Simulation summary

Experimentally, NbTe2 (C2/m) at ambient pressure has a volume of 26.20 Å³/atom (diffraction). With HSE06+D3(BJ), we obtain for 1T-NbTe2 (at 0.5 GPa) an atomic volume of 23.7 Å3/atom.
With CHGNet 0.3.0 (machine-learned potential), we obtain for PbSnSSe [R3m] (+0.8% uniaxial strain along [1-100]) an atomic volume of 27.4 Å3/atom.
With HSE06 hybrid DFT, we obtain for Au2GaSnSr [#119] an atomic volume of 23.6 Å3/atom.
Calculations on L12 CdPt3 (biaxially strained by -0.8% in the (001) plane) with r2SCAN meta-GGA yield an atomic volume of 16.0 Å3/atom.